At the MACE-MPA-0 (machine-learned potential) level, La4YLuO9 in Cm shows a lowest optical phonon frequency at Γ (imaginary shown as negative) of 38.33 cm-1.
According to r²SCAN+D3(BJ), arsenolite (As2O3) in Fd-3m (remark: doubtful: two programs disagree under rev-vdW-DF2) has a mean atomic volume of 16.2 Å^3/atom. In experiments on it, the volume is 16.98 Å³/atom (diffraction).
According to PBE, cubic perovskite BaZrO3 ((111) in-plane biaxial strain of +2%, no out-of-plane cell relaxation) has a ΔE vs. the undeformed cell of 12.09 meV per atom and a mean in-plane stress σ_∥ (positive = tensile) of 6.487 GPa.
At the LDA level, MoWTe4 in P-6m2 (remark: doubtful) shows a hole effective mass (harmonic mean over directions) of 0.545 m_e.
According to GW (G0W0 from LDA), zinc-blende PbTe in F-43m has a theoretical direct gap E_g,dir of 1.782 eV. Experimentally, PbTe (rocksalt, Fm-3m) has a smallest direct gap of 0.32 eV (300 K, direct).
At the GFN1-xTB (tight binding) level, MoSSe in P3m1 (+0.5% biaxial strain in the (0001) plane) (remark: doubtful: it relaxed to a cell whose proportions differ from the given one's by over 8%) shows a mean atomic volume of 19.1 Å^3/atom.
At the Tersoff (force field) level, GeSi3 in Pmn21 (-1.5% biaxial strain in the (010) plane) (remark: without LO-TO splitting) shows a highest Γ-point phonon frequency of 541 cm-1. When Si0.75Ge0.25 (diamond-type random alloy, Fd-3m) is measured, the highest zone-centre phonon is 502 cm⁻¹ (film, 300 K, Raman scattering).
At the PBEsol level, FeAs in F-43m (remark: doubtful) shows a formation enthalpy of 0.32 eV atom⁻¹. Experimentally, FeAs (westerveldite, Pnma) has a formation enthalpy of -43.51 kJ/mol (298.15 K).
According to PET-OMat-S (machine-learned potential), Fe4CoNi2 in R-3m has a formation enthalpy of 0.02 eV atom⁻¹.
At the PBE level, Nb2O5 in Pmm2 ((010) in-plane biaxial strain of +1.6%, no out-of-plane cell relaxation) shows a theoretical direct gap E_g,dir of 2.015 eV. Experiment gives unstrained Nb2O5 (orthorhombic, Pbam) a band gap of 3.5 eV.
At the PBE level, CdHgTe2 in P3m1 (at 2 GPa) shows a lowest optical phonon frequency at Γ (imaginary shown as negative) of 14.48 cm-1.
At the AM05 level, Al2InGaO6 in R3 shows a CBM effective mass of 0.29 m_e.
At the SevenNet-l3i5 (machine-learned potential) level, PtNiSi in P63/mmc shows an elastic constant C44 of 45.13 GPa, a Poisson's ratio (Voigt–Reuss–Hill average) of 0.398, a speed of sound (longitudinal, polycrystalline) of 4.991 km s⁻¹, a S-wave velocity of the polycrystalline material of 2.054 km s⁻¹ and a θ_D from elastic constants of 295.9 K.
According to LDA, Ag3AsSe4 in I-42m (remark: doubtful: it includes the strain energy of another functional's geometry) has a formation enthalpy of 0.06 eV atom⁻¹.
According to HSE06@PBE, SnWO5 in Pm (uniaxial ε_[001] = +3.6%, ε_⊥ = 0) has a theoretical VBM–CBM gap of 2.19 eV.
At the PBE level, TaSi in I41md shows a D(E) averaged from about 0.2 eV below to about 0.2 eV above E_F of 0.827 states/eV per atom, an average band velocity magnitude at E_F of 2.450 10⁵ m/s, an isotropic shear modulus μ (Hill approximation) of 44.90 GPa, an E_Hill of 123.7 GPa, an elastic constant C11 of 219.8 GPa and an elastic constant C12 of 183.1 GPa.